Simulation summary

[GGA-PBEsol] Ru-Cu compound Ru5Cu in P-6m2: product of resistivity and electron mean free path in the ab plane = 4.957 10⁻¹⁶ Ω m², product of resistivity and electron mean free path along the c direction = 10.49 10⁻¹⁶ Ω m², ν (Hill average) = 0.281, polycrystalline longitudinal elastic wave velocity v_l = 6.471 km s⁻¹, v_t (polycrystal) = 3.570 km s⁻¹, Debye temperature from elastic wave velocities = 501.9 K
[DFT-LDA] Mg3HgZn2S2Se4 in P1: mean atomic volume = 24 Å3/atom
[HSE06 hybrid DFT] W-Ru-Al compound WRu3Al2 in P4/mmm, under biaxial strain of -1% in the (100) plane (remark: without LO-TO splitting): highest optical phonon frequency at Γ = 403 cm⁻¹
[r2SCAN meta-GGA] BaAuNiAs2 (barium gold nickel arsenide) in I-4m2: density of states N(E) averaged over approximately E_F ± 0.2 eV = 0.639 states/eV per atom
[v2-sregTM] Ca4GaSb (calcium gallium antimonide) in P4/mmm: density of states N(E) averaged over approximately E_F ± 0.2 eV = 0.377 states/eV per atom
[TM] Ni6SiGa in P4/mmm: net magnetization = 0.1 Bohr magnetons per atom
[GGA-PBEsol] NiCu2 in I4/mmm, -1.6% uniaxial strain along [110]: density of states N(E) averaged over approximately E_F ± 0.2 eV = 0.662 states/eV per atom, avg. Fermi velocity v_F = 4.495 10⁵ m/s, strain-induced change in total energy = 0.782 meV per atom, uniaxial stress (+ tensile, − compressive) = -1.502 GPa
[r2SCAN meta-GGA] Al3Ga5P3As4Sb in Pm: direction-averaged hole mass m_h (harmonic mean) = 0.238 m₀, highest Γ-point phonon frequency of the simulation cell = 444.5 cm⁻¹, enthalpy of mixing ΔH_mix from the Pm end members Ga8P3As4Sb and Al8P3As4Sb = 8.474 meV per atom
[r2SCAN+SOC] ordered Mg0.25Cd0.75Te in C2/m: density of states N(E) averaged over approximately E_F ± 0.2 eV = 0.131 states/eV per atom
[DFT-LDA] HfZrS4 in P-3m1, +1.5% biaxial strain in the (0001) plane: mean atomic volume = 21 Å3/atom
[DSH] Ba3Sr4O7 (barium strontium oxide) in Immm: computed band gap E_g = 5.4 eV
[GGA-PBEsol] aluminum nitride (AlN) in R3m (remark: without LO-TO splitting): highest optical phonon frequency at Γ = 844 cm⁻¹ [expt.: AlN (F-43m): highest zone-centre phonon 646 cm⁻¹ (film, infrared spectroscopic ellipsometry)]
[r2SCAN meta-GGA] Sr-Ta-Pt compound SrTaPt in P4/nmm: 300 K lattice-scattering resistivity in the basal plane = 30.51 μΩ·cm, ρ_c (phonon-limited, 300 K) = 204.8 μΩ·cm, electron-phonon coupling constant λ = 0.414, conduction-electron mean free path at room temperature = 4.545 nm
[PET-OMat-S (machine-learned potential)] ordered Mg0.5Hg0.5Se in I-42d, uniaxial strain ε = -1% along [001]: lowest ω_opt(Γ) (< 0 if imaginary) = 29.88 cm⁻¹
[PBEsol+DMFT] Mg2TiGa in P4/mmm: maximum PM-phase persistent d-shell moment = 0.490 μ_B, largest instantaneous d-shell magnetic moment = 1.809 μ_B, quasiparticle mass enhancement 1/Z = 1.470
[r2SCAN meta-GGA] Pd2AuAl3 in P4/mmm: formation energy from the elements = -0.7 eV per atom
[GGA-PBEsol] AgTlSnCl5F in P1 (remark: doubtful): conduction-band effective mass = 1.60 m₀
[r2SCAN meta-GGA] ordered Zr2.5Ti0.5Si2 in P4/m: ρ(300 K) = 39 μΩ·cm
[GGA-PBEsol] CsBaF3 in R3c: ε(0) = 9
[GGA-PBEsol] In-Sn-Bi compound InSnBi in Cm: mean atomic volume = 28 Å3/atom
[LAK] TiMo3CN3 in Pm-3m, at the lattice parameters of TiNb3CN3: computed band gap E_g = 0.0 eV
[r2SCAN meta-GGA] ordered CdS0.25Se0.75 in Pm (remark: without LO-TO splitting): highest optical phonon frequency at Γ = 262 cm⁻¹
[sX-LDA] ordered Mg0.75Cd0.25O in Pmm2, at the lattice parameters of Mg3ZnO4: computed direct band gap = 3.912 eV
[GGA-PBEsol] ZrTi2RuN4 in R3m: lowest ω_opt(Γ) (< 0 if imaginary) = 99.78 cm⁻¹
[MACE-MPA-0+D3(BJ) (machine-learned potential)] Zn2GeTe4 in I-42m, uniaxial strain ε = -0.75% along [100]: strain-induced change in total energy = 0.093 meV per atom, uniaxial stress (+ tensile, − compressive) = -0.135 GPa
[GGA-PBEsol] Y2ZnNiB2N2 in P-4m2 (remark: without LO-TO splitting): highest optical phonon frequency at Γ = 1095 cm⁻¹
[GGA-PBEsol] ScKTe2 (scandium potassium telluride) in P-421m (remark: without LO-TO splitting): highest optical phonon frequency at Γ = 271 cm⁻¹
[PET-OMAD-S+D3(BJ) (machine-learned potential)] P2S3 in P21/c (remark: doubtful: it relaxed to a cell whose proportions differ from the given one's by over 8%): highest Γ-point phonon frequency of the simulation cell = 498.9 cm⁻¹
[DFT-LDA] Co2ZnSi2 in P4/mbm: density of states N(E) averaged over approximately E_F ± 0.2 eV = 0.355 states/eV per atom
[GGA-PBEsol] Ir-Cu-Ga compound IrCu2Ga in P4/mmm: single-crystal elastic constant C13 = 158.0 GPa, single-crystal elastic constant C33 = 274.3 GPa, single-crystal elastic constant C44 = 108.2 GPa, ν (Hill average) = 0.324, polycrystalline longitudinal elastic wave velocity v_l = 4.970 km s⁻¹, v_t (polycrystal) = 2.534 km s⁻¹
[WC] Ta-Cr compound Ta4Cr3 in I4/mmm: density of states N(E) averaged over approximately E_F ± 0.2 eV = 1.128 states/eV per atom
[r2SCAN+rVV10] copper germanium sulfide (Cu2GeS3) in Imm2, uniaxial strain ε = +1.2% along [001]: mean atomic volume = 18 Å3/atom